{"compound": "Pd5In", "space_group": "Pmm2", "method": "GGA-PBEsol", "density [g/cm3]": 11.54, "avg. NN distance rNN [Å]": 2.719, "unit-cell parameter a [Å]": 2.952, "b [Å]": 4.427, "length of lattice vector c [Å]": 14.25, "average nearest-neighbor distance at the 12-coordinate Pd site [Å]": 2.792}
{"compound": "Ba3Mn2O8", "space_group": "R-3m", "method": "r²SCAN", "largest local magnetic moment (spin contribution) [μB]": 1.681}
{"compound": "RuV2NbO8", "space_group": "Cm", "system": "+2.25% uniaxial deformation along [001]", "method": "GGA-PBE", "electronic density of states near the Fermi level (within about 0.4 eV) [states/eV per atom]": 0.329, "spin polarization near EF [%]": 49.19, "largest local magnetic moment (spin contribution) [μB]": 0.819}
{"compound": "BiGe2SbS5", "system": "two-dimensional (2D) nanosheet, in-plane strain: +2.25%, biaxial", "method": "r²SCAN", "ΔE vs. the undeformed cell [meV per atom]": 8.204, "avg. in-plane σ2D (tension > 0) [N/m]": 3.812}
{"compound": "trigonal Se", "space_group": "P3_121", "method": "GGA-PBE", "Hill-averaged shear modulus GH [GPa]": 6.40, "Young's modulus (Voigt–Reuss–Hill average) [GPa]": 15.67, "second-order elastic constant C11 [GPa]": 7.59, "second-order elastic constant C12 [GPa]": 2.52, "second-order elastic constant C13 [GPa]": 9.25, "experiment": "shear modulus 6.46 GPa (gray), Young's modulus 23.4 GPa (hexagonal, isotropic average of single-crystal elastic constants, ultrasonics), C11 18.6 GPa (trigonal, single crystal, 298 K), C12 6.6 GPa (single crystal), C13 26.2 GPa (hexagonal, single crystal, 300 K)"}
{"compound": "Ga4P2AsSb", "space_group": "P-42m", "method": "r²SCAN", "calculated minimum direct band gap [eV]": 0.625}
{"compound": "CaPd2Ge2", "space_group": "I4/mmm", "system": "biaxial ε∥ = +3%, (001) plane", "method": "r²SCAN", "volume [Å3/atom]": 19}
{"compound": "Mn2OSe", "space_group": "P-4m2", "method": "PET-OMat-S (machine-learned potential)", "bulk modulus B0 [GPa]": 65}
{"compound": "beta-K2CO3", "method": "GGA-PBE", "electron effective mass [m_e]": 0.60}
{"compound": "SrGa2", "space_group": "P6/mmm", "system": "-0.8% uniaxial deformation along [1-100]", "method": "GGA-PBEsol", "lowest ω_opt(Γ) (< 0 if imaginary) [cm^-1]": 70.49}
{"compound": "Ba2SrSn3O9", "space_group": "Pm", "system": "at the lattice parameters of Ba2SrTi3O9", "method": "GGA-PBE", "avg. NN distance rNN [Å]": 2.171, "average nearest-neighbor distance at the 6-coordinate Sn site [Å]": 2.017}
{"compound": "Al2PSb", "space_group": "P3m1", "method": "GGA-PBEsol", "lowest ω_opt(Γ) (< 0 if imaginary) [cm^-1]": 63.93}
{"compound": "TiMoSi4", "space_group": "Amm2", "system": "biaxial ε∥ = -1.2%, (100) plane", "method": "SCAN", "electronic density of states near the Fermi level (within about 0.2 eV) [states/eV per atom]": 0.590}
{"compound": "Fe2Ni", "space_group": "C2/m", "system": "biaxial ε∥ = -1%, (001) plane", "method": "GGA-PBEsol", "electronic density of states near the Fermi level (within about 0.2 eV) [states/eV per atom]": 0.969, "spin polarization near EF [%]": -5.76, "largest local magnetic moment (spin contribution) [μB]": 2.388, "ΔE vs. the undeformed cell [meV per atom]": 1.723, "mean in-plane stress (negative in compression) [GPa]": -2.519}
{"compound": "CaGa6", "space_group": "Pm-3m", "method": "GGA-PBEsol", "volume [Å3/atom]": 29}
{"compound": "orthorhombic MoGe2", "system": "+2% uniaxial deformation along [001]", "method": "r2SCAN+rVV10", "electronic density of states near the Fermi level (within about 0.4 eV) [states/eV per atom]": 0.132}